Computed values

We ran PET-OMat-S (machine-learned potential) on tetragonal ordered Si0.25Ge0.75 (P-4m2) and found that its volume per atom is 22.9 Å³/atom.
We ran r²SCAN+D3(BJ) on SbGaSe2Te (C2/m) and found that its volume per atom is 26.2 Å³/atom.
When Ti4CSe (F222) is calculated with DFT-PBE, the volume per atom is 16.8 Å³/atom.
When rhombohedral Y2Ni2BiSb (R3m) is calculated with PET-OMat-S (machine-learned potential), the volume per atom is 22.1 Å³/atom.
When TiO2 (P3221) is calculated with Buckingham (force field), the volume per atom is 21.4 Å³/atom. In experiments on TiO2 (P42/mnm), the volume is 10.38 Å³/atom (diffraction).
When cubic SrZrO3 is calculated with DFT-PBEsol, the volume per atom is 14.1 Å³/atom. Experimentally, SrZrO3 (Pnma) has a volume of 13.79 Å³/atom (diffraction).
We ran PET-OMat-S+D3(BJ) (machine-learned potential) on orthorhombic ordered W0.5Mo0.5Se2 (Pmmn) and found that its volume per atom is 19.9 Å³/atom.
We ran DFT-PBE on monoclinic ordered Ga0.4Al0.6 (C2/m) and found that its volume per atom is 17.2 Å³/atom.
When orthorhombic ordered Cd0.75Zn0.25Te0.5Se0.5 (Cmm2) is calculated with PBEsol+D3, the volume per atom is 28.4 Å³/atom.
We ran MACE-MPA-0 (machine-learned potential) on trigonal CdAl2HfO6 (P-3m1) and found that its volume per atom is 11.4 Å³/atom.
We ran DFT-PBEsol on tetragonal ordered Rb0.5Na0.5F (P4/mmm) and found that its volume per atom is 18.4 Å³/atom.
When trigonal ordered Mg0.5Cd0.5Se (P3m1) is calculated with DFT-PBE, the volume per atom is 28.2 Å³/atom.
When SnGeSeTe (Pmc21) is calculated with rev-vdW-DF2, the volume per atom is 28.1 Å³/atom.
We ran r²SCAN+D3(BJ) on monoclinic ordered ThSe0.5S2.5 (Pm) and found that its volume per atom is 26.3 Å³/atom.
When tetragonal CeHfN2 (P4/mmm) is calculated with MACE-MPA-0 (machine-learned potential), the volume per atom is 13.9 Å³/atom.
When In2AlSb3 (I-4m2) is calculated with MACE-MPA-0 (machine-learned potential), the volume per atom is 33.8 Å³/atom.